[DFT (PBEsol)] fluorite-type strontium difluoride, Ba incorporated on the Sr sublattice (BaSr), substitution level 1/8: a-axis lattice constant = 5.810 angstrom, mean distance between the dopant and its 8 nearest neighbours = 2.608 angstrom, volume change per atom = 2.882 %
[DFT (r2SCAN)] rhombohedral Al2NP (space group R-3m, no. 166): a-axis lattice constant = 3.151 angstrom, c = 16.46 angstrom
[DFT (PBEsol)] trigonal GaB2Al3N6 (space group P31m, no. 157): a-axis lattice constant = 5.094 angstrom, c = 4.766 angstrom
[DFT (PBEsol)] trigonal lithium tin nitride (Li2SnN2) (space group P-3m1, no. 164): a-axis lattice constant = 3.257 angstrom, c = 5.441 angstrom, theoretical density = 5.335 g/cm^3, mean nearest-neighbour distance = 2.093 angstrom, minimum interatomic distance = 2.054 angstrom
[r²SCAN+rVV10] rhombohedral GeBi2Se4 (space group R3m, no. 160): a-axis lattice constant = 4.072 angstrom, c = 39.94 angstrom, theoretical density = 7.005 g/cm^3, mean nearest-neighbour distance = 2.818 angstrom, average layer spacing d_avg = 13.31 angstrom
[DFT (r2SCAN)] trigonal CdZn5STe5 (space group P3m1, no. 156): a-axis lattice constant = 4.284 angstrom, c = 21.21 angstrom
[DFT (PBEsol)] Na4LiF5 (space group R-3m), K substituting for Na (site 1 of 2), 1 in 12: a-axis lattice constant = 3.234 angstrom, c = 39.86 angstrom, mean distance between the dopant and its 6 nearest neighbours = 2.472 angstrom, volume change per atom = 3.510 %
[DFT (PBE)] trigonal hafnium molybdenum carbide (HfMoC) (space group P3m1, no. 156): a-axis lattice constant = 3.134 angstrom, c = 5.004 angstrom
[DFT (r2SCAN)] tetragonal yttrium scandium nitride (YSc2N3) (space group I4/mmm, no. 139), C incorporated on the N sublattice (CN) (next to 5 Sc and 1 Y), substitution level 1/15: a-axis lattice constant = 3.314 angstrom, c = 13.91 angstrom, mean distance between the dopant and its 6 nearest neighbours = 2.362 angstrom, volume change per atom = 0.775 %
[PBE+D3(BJ)] 1T-platinum(IV) selenide, Bi incorporated on the Se sublattice (BiSe), substitution level 1/18: a-axis lattice constant = 3.790 angstrom, c = 4.918 angstrom, mean distance between the dopant and its 3 nearest neighbours = 2.716 angstrom, volume change per atom = 2.969 %
[PBE+D3(BJ)] orthorhombic tungsten rhenium sulfide (W3ReS8) (space group Pmm2, no. 25): a-axis lattice constant = 3.144 angstrom, lattice parameter b = 12.11 angstrom, c = 5.458 angstrom
[PBE+D3(BJ)] brucite (H2MgO2): a-axis lattice constant = 3.159 angstrom, c = 4.609 angstrom, theoretical density = 2.431 g/cm^3, mean nearest-neighbour distance = 1.195 angstrom, mean interatomic distance between magnesium and its 6 nearest neighbouring atoms = 2.100 angstrom; vs measured: a = 3.142, c = 4.766 Å (diffraction), density 2.39 g/cm³ (brucite)
[DFT (r2SCAN)] tetragonal Hf2SiAs3 (space group P-4m2, no. 115), Ge incorporated on the As sublattice (GeAs) (8-fold site), substitution level 1/12: a-axis lattice constant = 3.633 angstrom, c = 8.186 angstrom, mean distance between the dopant and its 8 nearest neighbours = 2.686 angstrom, volume change per atom = -0.273 %
[DFT (PBEsol)] α-ZrSi (space group Pnma), Al substituting for Si, under -1.6% of biaxial strain in the (001) plane, 12.5% Al: a-axis lattice constant = 6.837 angstrom, lattice parameter b = 3.715 angstrom, c = 5.367 angstrom, mean distance between the dopant and its 9 nearest neighbours = 2.715 angstrom, volume change per atom = 0.933 %
[DFT (PBEsol)] orthorhombic lithium gallium aluminum oxide (Li2GaAlO4) (space group C2221, no. 20), Zn incorporated on the Li sublattice (ZnLi) (site 1 of 2), substitution level 1/8: a-axis lattice constant = 7.470 angstrom, lattice parameter b = 7.505 angstrom, c = 6.335 angstrom, mean distance between the dopant and its 4 nearest neighbours = 2.025 angstrom, volume change per atom = 2.533 %
[DFT (PBEsol)] monoclinic silver copper tin selenide (AgCuSnSe3) (space group Cm, no. 8): a-axis lattice constant = 13.60 angstrom, lattice parameter b = 4.145 angstrom, c = 5.825 angstrom, theoretical density = 5.883 g/cm^3, mean nearest-neighbour distance = 2.448 angstrom, conventional unit-cell parameter β = 115.1 degrees